Calculated properties

HSE06 run on KSnH(010) (space group P21/m), t_film = 9.2 Å finished: calculated band gap = 0.60 eV
HSE06 run on NaSnF2Br(010) (space group P21/m), t_film = 8.1 Å finished: calculated band gap = 4.29 eV
r²SCAN run on Ge3S2I2 (space group C2/m), 2D form, 1-layer-thick film finished: calculated band gap = 1.36 eV
HSE06 run on Au3In2Bi2 (space group C2/m), (001) surface, 11.5 Å film finished: calculated band gap = 0.00 eV
PBEsol run on ordered K0.5Li0.5NbO3 (space group R3) finished: calculated band gap = 4.03 eV
HSE06 run on MnPd4Pt (space group C2/m) (remark: not the ground state) finished: calculated band gap = 0.00 eV
HSE06 run on Rb2Pt3S4(110) (space group Fmmm), t_film = 5.5 Å finished: calculated band gap = 1.10 eV
HSE06+D3(BJ) run on SbP (space group P-1), 2D form, N = 4 layers finished: calculated band gap = 0.00 eV
r²SCAN run on Fe5Sb4 (space group Imm2) finished: calculated band gap = 0.00 eV
HSE12 run on ordered In0.25Ga0.25Al0.5P(100) (space group I-42m), t_film = 5.6 Å finished: calculated band gap = 1.97 eV
HSE06 run on SrPtGa3(100) (space group Cmcm), t_film = 12.6 Å finished: calculated band gap = 0.00 eV
vdW-DF2 run on ordered PbS0.6Se0.4 (space group I4/mmm) finished: calculated band gap = 0.43 eV
r²SCAN run on D019 WIr3(10-11), t_film = 12.9 Å finished: calculated band gap = 0.00 eV
HSE06 run on Nb2VWC3(11-20) (space group R3m), t_film = 6.1 Å finished: calculated band gap = 0.00 eV
r²SCAN run on ordered Hf0.5Ti0.5NbO4(100) (space group Cmm2), t_film = 10.1 Å (remark: doubtful: the cells may differ in a second way, such as a distortion that only some of them made, so their differences needn't come from the stated change) finished: calculated band gap = 0.00 eV
r²SCAN run on Ta5Ru, (010)-oriented slab, ~14 Å thick ({110} of the parent cubic lattice), outermost Ta replaced by Nb finished: calculated band gap = 0.00 eV
MS-PBEl run on Ta2PdAl3 (space group P63/mmc) finished: calculated band gap = 0.00 eV
PBEsol run on ordered Ba1.5Sr0.5IrO4 (space group Amm2) finished: calculated band gap = 0.00 eV
r²SCAN run on CaScZnGa (space group F-43m) finished: calculated band gap = 0.00 eV
DD-r2SCANH run on PbAt2 (space group Cmc21) finished: calculated band gap = 2.43 eV
r2SCAN+D3(BJ)-ATM+SOC run on FrCuAs(010) (space group C2/m), t_film = 8.3 Å finished: calculated band gap = 0.00 eV
HSEsol run on Ta3Mo4Cr (space group P4/mmm) finished: calculated band gap = 0.00 eV
HSE03 run on Y2HfGa2, (100) film, about 14 Å thick (on the ordered crystal's own axes), with Pb for the outermost Ga finished: calculated band gap = 0.00 eV
optB88-vdW run on PtTe(101) (space group P42/mmc), t_film = 6.8 Å finished: calculated band gap = 0.00 eV; vs experiment: bulk PtTe (R-3m): band gap = 0 eV (a metal, no gap)
HSE06 run on ordered Ba0.5Sr0.5ZnO2 (space group Amm2) finished: calculated band gap = 3.81 eV
PBEsol+DMFT run on B11 TiAu(100) (space group P4/nmm), t_film = 5.0 Å finished: calculated band gap = 0.00 eV
PBEsol+D3 run on Cs4BaSrCd2As4 (space group I-42m) finished: calculated band gap = 0.42 eV
SCAN+rVV10 run on ordered In0.25Al0.75As0.75Sb0.25(11-20) (space group R3m), t_film = 10.4 Å finished: calculated band gap = 0.87 eV
PBEsol run on YAgCu (space group I4mm) finished: calculated band gap = 0.00 eV
PBEsol run on Ti3Fe2Pd(110) (space group P4/mmm), t_film = 6.1 Å finished: calculated band gap = 0.00 eV
HSE06 run on K2Na2ThO4 (space group C2/m) finished: calculated band gap = 3.32 eV
PBEsol+D3(BJ) run on NaSrBi(10-10) (space group P-62m), t_film = 21.6 Å finished: calculated band gap = 0.19 eV